[r²SCAN+rVV10] cubic lithium fluoride in Fm3̄m: average volume per atom = 7.8 Å3/atom; vs experimental value: volume = 8.17 Å³/atom (diffraction)
[r2SCAN] MnP-type nickel germanide: mean formation energy of a set of vacancies = 1.25 eV